Calculated properties

Formula	Symmetry	System	experiment	Method	Remark	Result
rhombohedral yttrium orthoaluminate	#155	-	-	DFT (LDA)	-	electron band mass 0.47 m0
tetradymite-type Bi2Se2Te	-	atomically thin sheet, 1 ML	-	PBE+D3(BJ)	-	mean distance to the closest neighbouring atom 2.943 Å; thickness d from the bottommost to the topmost atom 7.319 Å; unit cell dimension a 4.205 Å
β-InSe	P63/mmc	sheet, 1 layer	bulk InSe (P63/mmc): band gap 1.27 eV (300 K, optical absorption)	PBEsol+D3	-	theoretical bandgap 1.8 eV
orthorhombic tin monoxide	#31	atomically thin sheet, 1 ML	SnO (P4/nmm): ionisation energy 4.65 eV (film, p-type, measured in air, photoelectron spectroscopy in air)	PBEsol+D3	doubtful: it relaxed to a cell whose proportions differ from the given one's by over 8%	ionization potential (IP) 5.3 eV
trigonal ScGaAlN3	#156	S_N (site 1 of 6), x_S = 5.56%	-	PBE0	doubtful	net spin magnetization integrated over the cell 0.500 Bohr magnetons; largest on-site spin moment 0.127 Bohr magnetons
hexagonal VMnAlC	#187	-	-	rSCAN	-	density of electronic states g(E) within roughly 0.4 eV on either side of the Fermi level 0.468 states/eV per atom; spin polarization P close to the Fermi level -10.23 %; largest on-site spin moment 2.520 Bohr magnetons
hexagonal ScV2N2Br	#187	-	-	DFT-PBE	-	density of electronic states g(E) within roughly 0.4 eV on either side of the Fermi level 0.782 states/eV per atom
tetragonal HfZrN2	#141	(001) surface plane, 4.5 Å thick	-	DFT-PBEsol	-	mean distance to the closest neighbouring atom 2.196 Å; height difference between the highest and lowest nuclei in the film 2.345 Å; shortest interatomic distance 2.160 Å
CaZn2Sb2	P-3m1	(11-20) surface, 6.6 Å film	-	DFT-PBEsol	-	ionization potential (IP) 4.0 eV
tetragonal manganese distannide	#140	(101) surface plane, 10.3 Å thick	-	DFT-PBEsol	-	mean distance to the closest neighbouring atom 2.672 Å; height difference between the highest and lowest nuclei in the film 8.969 Å; shortest interatomic distance 2.627 Å
hexagonal YSeH	#187	-	a = 3.833 Å	DFT-PBEsol	-	unit cell dimension a 3.789 Å; c-axis length 3.846 Å; density ρ 5.865 g/cm3; mean distance to the closest neighbouring atom 2.429 Å; shortest interatomic distance 2.188 Å
cubic LiCrRu2	#225	-	-	WC	-	density of electronic states g(E) within roughly 0.4 eV on either side of the Fermi level 0.801 states/eV per atom
InGaAlP3	Imm2	(010) surface, 5.9 Å film	-	DFT-PBEsol	-	theoretical Eg^dir 0.737 eV
rhombohedral MgZn3O4	#166	(11-20) surface plane, 7.6 Å thick	-	PBE+D3	-	EA 4.8 eV
wurtzite SiGe	-	(11-20) surface plane, slab thickness 5.9 Å, H-passivated	-	DFT (LDA)	-	EA 3.0 eV
rhombohedral MgSbSe3	#148	atomically thin sheet, 1 ML	-	PET-MAD-S 1.6+D3(BJ) (machine-learned potential)	-	cleavage energy Ecl 0.3 J/m^2
tetragonal CuSnO2	#99	atomically thin sheet, thickness of 3 layers	-	rev-vdW-DF2	-	density of electronic states g(E) within roughly 0.2 eV on either side of the Fermi level 0.293 states/eV per atom
HfSnSe2Te2	Pm	sheet, 2 layers	-	r2SCAN+D3(BJ)	doubtful	vacuum work function 5.5 eV
1T-HfS2	P-3m1	sheet, 3 layers	-	PBE+D3(BJ)	-	cleavage energy Ecl 0.4 J/m^2
monoclinic La2LuYO6	#6	-	-	DFT-HSE06	doubtful: it includes the strain energy of another functional's geometry	energy relative to the composition-weighted average of La3YO6 and Lu3YO6 in their Pm forms 10.71 meV per atom
wurtzite-derived zinc silicon nitride	-	-	-	DFT-r2SCAN	doubtful: it includes the strain energy of another functional's geometry	formation enthalpy -0.9 eV atom⁻¹
monoclinic LiCuO2	#12	(100) surface plane, 7.5 Å thick	-	DFT-PBEsol	-	mean distance to the closest neighbouring atom 1.886 Å; height difference between the highest and lowest nuclei in the film 5.590 Å; shortest interatomic distance 1.831 Å
triclinic Hf4S4Te3Se	#1	-	-	PBE+D3(BJ)	doubtful: it relaxed to a cell whose proportions differ from the given one's by over 8%	theoretical bandgap 0.0 eV
brookite TiO2	Pbca	Sb substituting for Ti, 1 in 16	-	DFT-PBE	doubtful	net spin magnetization integrated over the cell 0.458 Bohr magnetons; largest on-site spin moment 0.038 Bohr magnetons